Computed values

[MACE-MPA-0 (machine-learned potential)] SrMoS3 [Pm-3m], at 6 GPa: volume = 20.5 A^3/atom
[HSE06] orthorhombic AlCdNO [Pmc21], in the ZnAlNO lattice: CBM effective mass = 0.29 mₑ
[LDA] monoclinic CsSbF4 [C2] (remark: doubtful: it relaxed to a cell whose proportions differ from the given one's by over 8%): volume = 19.2 A^3/atom; vs measured: CsSbF4 (Pbam): volume = 20.03 Å³/atom (diffraction)
[PET-MAD-S 1.6 (machine-learned potential)] rhombohedral HgRb2Cs2Sb2 [R-3m], +1% biaxial strain parallel to (0001): E(ε) − E(0) = 0.689 meV atom⁻¹, average in-plane normal stress (+ tensile, − compressive) = 0.203 GPa
[RPA@r²SCAN] MgAl2HfO6 [R3]: formation energy per atom = -3.38 eV atom⁻¹
[PET-MAD-S 1.6 (machine-learned potential)] trigonal ordered Ba0.5Sr0.5LiSb [P-3m1]: minimum optical phonon frequency ω_min at the Γ point (imaginary modes negative) = 70.33 cm^-1
[PBEsol] trigonal AuNiBa6 [P-31c] (remark: without LO-TO splitting): ω_max(Γ) = 105 cm^-1
[PBEsol+DMFT] VReSe3Te [Pm], -2% biaxial strain in the (001) plane: calculated bandgap = 0.00 eV
[PET-OMat-S (machine-learned potential)] ScNi3B2 [P6/mmm]: K_0 = 205 GPa
[HSE06] monoclinic MgCu2GeS2Te2 [C2]: calculated lowest direct bandgap = 1.415 eV
[PBEsol] tetragonal AlAu5 [P4/mmm]: volume = 16.7 A^3/atom
[HSEsol] tetragonal AgPdSb4 [P4/mmm]: calculated bandgap = 0.00 eV
[PBEsol+DMFT] Zr3Nb2C4 [C2/m]: largest long-lived d-shell local moment in the paramagnetic state = 0.068 Bohr magnetons, largest instantaneous d-shell moment m_inst = 1.665 Bohr magnetons, mass enhancement m*/m = 1.044
[vdW-DF-cx] rhombohedral MnSn2Te4 [R-3m], in the Ge2MnTe4 lattice: net magnetic moment μ = 0.52 Bohr magnetons per atom
[r²SCAN+D3(BJ)] monoclinic Mo3TaSe6Te2 [Cm], -1% [100] uniaxial strain: a = 26.84 Å, unit-cell parameter b = 3.402 Å, length of lattice vector c = 5.886 Å, ρ_calc = 7.565 g cm⁻³, average nearest-neighbour interatomic distance = 2.570 Å, shortest Mo–X distance (X in the first shell) = 2.531 Å
[PBEsol] tetragonal Bi2Eu2Yb2O [I4/mmm], +3% biaxial strain parallel to (001) (remark: 4f moments left out): net magnetic moment μ = 2.00 Bohr magnetons per atom